Within DFT (r2SCAN), a neutral H interstitial defect (H(i)) in ZrInSb2 [Amm2, No. 38] (relative to the pure elements, supercell of 24 atoms) is found to have a formation energy of 0.76 eV.
Within DFT (r2SCAN), PdSnTe4 [P2/m] is found to have a density of states within about 0.4 eV of the Fermi level of 0.430 states/eV per atom.
A Mn-for-Ir substitution (MnIr) (next to 6 Al, 2 Ir and 3 Ta) in TaIrAl [P-62m, No. 189] (on 1 of 9 sublattice sites) was studied in DFT (PBEsol), where its density of states within about 0.4 eV of the Fermi level equals 0.405 states/eV per atom.
Within DFT (PBEsol), a neutral Bi vacancy defect (VBi) (next to 3 I, 2 S and 1 Te) in a sheet of Bi2STeI2 (supercell of 36 atoms) is found to have a net spin moment of the cell of 1 μB and a largest spin moment on one atom of 0.277 μB.
Within BEEF-vdW, Ag4TeSe2S3 [C2/m, No. 12] (remark: doubtful: it includes the strain energy of another functional's geometry) is found to have an energy of mixing from Ag4TeSe5 and Ag4TeS5 in the I4/m structure of 7.070 meV/atom.
The (101) surface of Ta2Al [I4/mcm] (17.8 Å film) was studied in DFT-LDA, where its work function equals 4.38 eV.
The (11-20) surface of In4NP3 [P3m1] (4.0 Å film) was studied in hybrid DFT (HSE06), where its calculated smallest direct gap equals 2.659 eV.
Ti2Cu3 [I4/mmm, No. 139] was studied in DFT (r2SCAN), where its lattice constant a equals 3.099 Å, its lattice constant c equals 14.21 Å, its density equals 6.968 g/cm³, its mean distance to the nearest neighbour equals 2.587 Å and its mean distance from Cu to its 14 nearest neighbours equals 2.777 Å. When it is measured, a = 3.13, c = 13.95 Å.
VW2B2 [P4/mbm, No. 127] was studied in DFT (PBEsol), where its density of states within about 0.4 eV of the Fermi level equals 0.459 states/eV per atom.
Within DFT (r2SCAN), Li substituting for Al in Nb2AlC MAX phase [P63/mmc] (1 in 8) (remark: doubtful) is found to have a substitution energy of 1.69 eV.
Within r2SCAN+D3(BJ), germanium phosphide (GeP) [R3m, No. 160] is found to have a volume of 21.8 Å³/atom. Experiment gives GeP (C2/m) a volume of 20.75 Å³/atom (90 K, diffraction).
An In-for-Al substitution (InAl) (next to 9 Al and 3 Ni) in nickel monoaluminide (NiAl) [P-3m1, No. 164] (on 1 of 27 sublattice sites) was studied in DFT (PBEsol), where its lattice constant a equals 2.687 Å, its lattice constant c equals 12.40 Å, its mean distance from the doped site to its 12 nearest neighbours equals 2.734 Å and its change in volume per atom equals 1.397 %.